Computed values

With PBE+D3(BJ), we obtain for GaAlN2 in P3m1 (+3.6% uniaxial strain along [1-100]) a calculated minimum vertical band gap of 2.418 eV. With DFT-PBEsol, we obtain for ZrTiCu2 in P4mm a net spin moment of 0.24 μB/atom. Calculations on YAu4Al8 in I4/mmm with DFT-PBE yield a density ρ of 7.844 g/cm³, an average distance from each atom to its closest neighbor of 2.708 Å, an a of 8.937 Å, a c-axis length of 5.792 Å and an average Au-site bond length (10 nearest neighbors) of 2.775 Å. With DFT-PBEsol, we obtain for ScCu2GaO4 in P312 a volume per atom of 11.8 A^3/atom. Calculations on ScZr2V in Pmm2 with DFT-PBE yield an electronic DOS in a window of about ±0.2 eV centered on the Fermi energy of 1.182 states/eV per atom, an average v_F of 2.215 10⁵ m/s, a spin polarization ratio near the Fermi energy of 4.62 % and a maximum atom-resolved spin moment of 1.353 μ_B. With DFT-PBEsol, we obtain for Sc5InN6 in P2/m an a of 5.509 Å, a lattice parameter b of 3.185 Å, a c-axis length of 7.779 Å, a density ρ of 5.154 g/cm³, an average distance from each atom to its closest neighbor of 2.224 Å and a ∠(a, c) of the conventional cell of 90.31 deg. With PET-OMat-S (machine-learned potential), we obtain for CrCoO3 in R3c (remark: not the ground state) a G_Hill of 116.2 GPa, a VRH Young's modulus of 290.6 GPa, an elastic stiffness coefficient c11 of 340.6 GPa, an elastic stiffness coefficient c12 of 123.8 GPa, an elastic stiffness coefficient c13 of 130.0 GPa and an elastic stiffness coefficient c33 of 302.1 GPa. With DFT-PBE, we obtain for Ca2MnNbO6 in P4/mmm a density ρ of 4.424 g/cm³, an average distance from each atom to its closest neighbor of 2.080 Å, an a of 3.950 Å, a c-axis length of 7.796 Å and an average Mn-site bond length (6 nearest neighbors) of 1.960 Å. With DFT-PBE, we obtain for TiO2 in P3_221 (remark: without LO-TO splitting) an ω_max(Γ) of 959 cm-1. Experiment gives TiO2 (rutile, P42/mnm) a highest zone-centre phonon of 826 cm⁻¹ (Raman). With DFT-PBEsol, we obtain for Rb2AgSb in Cmcm (+1.6% isotropic strain within the (100) plane) an effective mass of electrons of 0.27 m_e. With PET-OMat-S (machine-learned potential), we obtain for V2Se5 in Cmmm a min. optical phonon freq. at Γ (imag. as negative) of -91.66 cm-1. Calculations on Ag2CuIn in P4/mmm (at 16 GPa) with DFT-r2SCAN yield an electronic DOS in a window of about ±0.2 eV centered on the Fermi energy of 0.252 states/eV per atom.